Calculated properties

[PET-OMat-S (machine-learned potential)] BeCdHgTe3 (space group P3m1): formation energy = -0.2 eV/atom
[r²SCAN+SOC] MgTaRu2 (space group P4/mmm): density of states within about 0.2 eV of the Fermi level = 0.528 states/eV per atom
[PBEsol+D3(BJ)] CsNaZnO2 (space group C2/c): volume = 16 Å³/atom
[HISS+SOC] platinum(II) sulfide (space group P42/m), ε_biax = +1.5% in the (001) plane: computed band gap = 1.8 eV; vs measured: unstrained PtS (P42/mmc): optical gap = 0.8 eV (300 K, direct)
[r²SCAN] PbB2SeS3 (space group C2): mean distance from Se to its 2 nearest neighbours = 2.084 Å, mean distance from S to its 2 nearest neighbours = 1.927 Å
[r²SCAN50] SnCdCu2SSe3 (space group Cm): volume = 24 Å³/atom
[r²SCAN] BiScO3 (space group Cc), ε_biax = -3% in the (001) plane: volume = 13 Å³/atom; vs measured: unstrained BiScO3 (C2): volume = 13.73 Å³/atom (diffraction)
[PBEsol] AlLa (space group P21/m): volume = 28 Å³/atom
[HSE06] Ga2Al4N3As3 (space group Pmm2) (remark: doubtful): computed smallest direct gap = 0.361 eV
[HISS+SOC] AcLi2NaP2 (space group P-3m1), ε_biax = -3% in the (0001) plane: computed smallest direct gap = 1.873 eV
[HSE06] NbTaHf4C6 (space group C2/m): density of states within about 0.4 eV of the Fermi level = 0.193 states/eV per atom
[r²SCAN] Sr2Ag (space group Pnnm): formation energy = -0.1 eV/atom